Simulation summary

Within HSE06, thiogallate-type cadmium thioaluminate is found to have a calculated smallest direct band-gap energy E_g,dir of 4.00 eV and a bandgap calculated with spin–orbit coupling (SOC) of 3.94 eV. As measured, it has a band gap of 3.82 eV (single crystal, 295 K, transmittance and reflectance) and an optical gap of 3.94 eV (assuming a direct transition, at 85 K, from optical transmittance and reflectance, on a single crystal). Within r²SCAN, ordered ScMg1.5Zn0.5Au (P-4m2) is found to have an electronic density of states at the Fermi level N(E_F) of 0.47 per eV per atom.